* WMo2S4Se2 (space group No. 8), nanosheet, 1 layer: GLLB-SC calculated band gap 2.3 eV
* In3Ga3Sb2As4 (space group Cm), (010) surface, 19.2 Å film: PBEsol0 calculated band gap 1.4 eV
* SiTiN2 (11-20) surface (space group No. 166), 8.3 Å film: MS2 calculated band gap 0.0 eV
* Ga3PAs2 (100) surface (space group No. 44), 3.9 Å film: HSE06@PBE calculated band gap 2.3 eV
* 3R-molybdenum diselenide (space group No. 160), nanosheet, 2 layers: HSE06 calculated band gap 1.6 eV; vs expt.: MoSe2 (R3m): optical gap = 1.54 eV (nanostructure, 1 layer, photoluminescence)
* chalcopyrite copper gallium diselenide (110) surface, 4.0 Å film: PBE calculated band gap 1.8 eV; vs expt.: bulk CuGaSe2 (I-42d): band gap = 1.6 eV
* Si2CGe (space group P3m1), (11-20) surface, 7.0 Å film: LDA (remark: doubtful: the gap is so narrow that the bands may be crossed or inverted) calculated band gap 0.0 eV
* Al2GeSiO7 (010) surface (space group No. 8), 3.9 Å film: r2SCAN+D3(BJ)-ATM (remark: doubtful: the cell's symmetry or starting geometry may have kept it from a lower structure) calculated band gap 1.9 eV
* MgEu (110) surface (space group No. 221), 11.3 Å film: PBE calculated band gap 0.0 eV
* Ga4Lu3InO12 (space group R3): HSEsol calculated band gap 4.2 eV
* Ag2ReTcO8 (space group I-4): r2SCAN calculated band gap 2.0 eV
* zinc-blende InP (space group F-43m): LDA calculated band gap 0.6 eV; vs expt.: band gap = 1.35 eV (cubic (-43m))